DFT results

* NaVMoO₆ (Cm, No. 8): r²SCAN calculated band-gap energy 3.14 eV
* (NF₃)(BrF₅) (Cmc2₁, No. 36): HSE calculated band-gap energy 5.58 eV
* RaBaN₂H₂ (P2₁/m, No. 11): HSE calculated band-gap energy 2.06 eV
* Na₂InRhF₈ (P1̄, No. 2): r2SCAN+rVV10 calculated band-gap energy 2.03 eV
* BCN (P3m1, No. 156): r²SCAN calculated band-gap energy 4.52 eV
* Bi₂InTe₄I (C2/m, No. 12): r²SCAN calculated band-gap energy 0.80 eV
* Hg5Cd3Se4 (P3m1): r2SCAN+rVV10 calculated band-gap energy 0.00 eV
* BaIrTlH₆ (F4̄3m, No. 216): G0W0 with spin-orbit coupling calculated band-gap energy 3.23 eV
* CsInSBr₂ (Pnma, No. 62): an optimally tuned hybrid with spin-orbit coupling calculated band-gap energy 4.52 eV
* YF₃ (P6₃/m, No. 176): HSE calculated band-gap energy 10.43 eV
* Lu₂C₂Te (C2/m, No. 12): r2SCAN+rVV10 calculated band-gap energy 0.00 eV
* ZrTiS4 (P2/m): r²SCAN calculated band-gap energy 0.67 eV
* Cd3(SeO3)2(SeO4) (P21): HSE calculated band-gap energy 4.97 eV [measured: band gap 4.39 eV (298 K, UV-vis diffuse reflectance)]
* Zr₂TiSnO₈ (P2, No. 3): HSE calculated band-gap energy 4.67 eV
* LaB₆ (Pm3̄m, No. 221): r²SCAN calculated band-gap energy 0.00 eV
* Be₂PdS₃ (P4₂/mmc, No. 131): an optimally tuned hybrid with spin-orbit coupling calculated band-gap energy 2.66 eV